DFT results

1. monoclinic NbMoS4 (Cm): r²SCAN+rVV10 (remark: doubtful) density of electronic states g(E) within roughly 0.4 eV on either side of the Fermi level 0.409 states/eV per atom
2. trigonal CrMnTe2(11-20) slab (P-3m1), 8.4 Å film: LDA net magnetic moment μ 2.00 μB/atom
3. MgSiO3 (C2/m): PBEsol (remark: without LO-TO splitting) ω_max(Γ) 1026 cm^-1 [measured: MgSiO3 (R-3): highest zone-centre phonon = 802 cm⁻¹ (powder, 293 K, Raman spectroscopy)]
4. ellisite (Tl3AsS3): r²SCAN static dielectric constant κ 21.5